Calculated properties

We ran PBEsol on Fe (No. 225) (remark: doubtful) and found that its elastic constant C12 is 220.6 GPa, its largest spin moment on one atom is 0.416 μB, its Poisson's ratio (Hill average) is 0.238 and its longitudinal speed of sound in a polycrystal is 7.656 km/s. Experiment gives Fe (Im-3m) a longitudinal speed of sound of 5.9 km/s (isotropic material). Experiment gives Fe (fcc, Fm-3m) an ordered moment of 0.7 μB (for Fe, metastable fcc phase). Experiment gives Fe (α) a Poisson's ratio of 0.29 (298 K, isotropic solid).

We ran PBEsol on Ni and found that its elastic constant C12 is 182.1 GPa, its elastic constant C44 is 153.8 GPa and its largest spin moment on one atom is 0.659 μB. When Ni (Fm-3m) is measured, the C12 is 150.8 GPa (fcc), the C44 is 124.7 GPa (fcc) and the ordered moment is 0.6 μB (fcc, for Ni, 0 K, neutron diffraction).

We ran PBE on face-centered cubic Co and found that its elastic constant C12 is 175.3 GPa, its elastic constant C44 is 146.4 GPa and its largest spin moment on one atom is 1.642 μB. Experimentally, Co (Fm-3m) has a C12 of 160 GPa (298 K) and a C44 of 92 GPa (298 K). Experimentally, Co (cubic close-packed (fcc), nanocrystalline, Fm-3m) has an ordered moment of 1.8 μB (film, 21.6 nm, for Co, 300 K, SQUID magnetometry).

We ran PBEsol on MnZn3 (No. 221) (remark: not the ground state) and found that its elastic constant C12 is 76.94 GPa, its elastic constant C44 is 82.55 GPa, its largest spin moment on one atom is 2.493 μB, its Poisson's ratio (Hill average) is 0.252, its longitudinal speed of sound in a polycrystal is 4.794 km/s and its transverse speed of sound in a polycrystal is 2.760 km/s. When MnZn3 (α) is measured, the ordered moment is 2.5 μB (for Mn, neutron diffraction).

When Pd3Fe (No. 221) (cell parameters taken from Ni3Fe) is calculated with PBE, the elastic constant C12 is 530.9 GPa, the elastic constant C44 is 267.1 GPa, the largest spin moment on one atom is 2.858 μB, the Poisson's ratio (Hill average) is 0.367, the longitudinal speed of sound in a polycrystal is 7.668 km/s and the transverse speed of sound in a polycrystal is 3.518 km/s. Experiment gives unstrained Pd3Fe (Cu3Au type, Pm-3m) an ordered moment of 2.7 μB (for Fe).

We ran r²SCAN on Heusler TiCo2Sn (No. 225) and found that its elastic constant C12 is 127.8 GPa, its elastic constant C44 is 113.6 GPa, its largest spin moment on one atom is 1.240 μB, its Poisson's ratio (Hill average) is 0.274, its longitudinal speed of sound in a polycrystal is 5.881 km/s and its transverse speed of sound in a polycrystal is 3.281 km/s. Experimentally, TiCo2Sn (Fm-3m) has an ordered moment of 1.03 μB (for Co, Moment per Co).

We ran PBE on Ti2MnFe (P4/mmm) and found that its elastic constant C12 is 107.0 GPa, its elastic constant C13 is 98.12 GPa, its elastic constant C33 is 341.9 GPa, its elastic constant C44 is 66.25 GPa, its largest spin moment on one atom is 0.745 μB and its Poisson's ratio (Hill average) is 0.299.

We ran PBEsol on VNiSi (No. 216) and found that its elastic constant C12 is 141.5 GPa, its elastic constant C44 is 92.70 GPa, its largest spin moment on one atom is 0.742 μB, its Poisson's ratio (Hill average) is 0.310, its longitudinal speed of sound in a polycrystal is 7.112 km/s and its transverse speed of sound in a polycrystal is 3.728 km/s.

When CoFe (No. 221) is calculated with PBEsol, the elastic constant C12 is 179.1 GPa, the elastic constant C44 is 144.3 GPa, the largest spin moment on one atom is 2.683 μB, the Poisson's ratio (Hill average) is 0.302, the longitudinal speed of sound in a polycrystal is 6.330 km/s and the transverse speed of sound in a polycrystal is 3.374 km/s. Experiment gives it an ordered moment of 2.9 μB (for Fe, ordered alloy, neutron diffraction and magnetometer).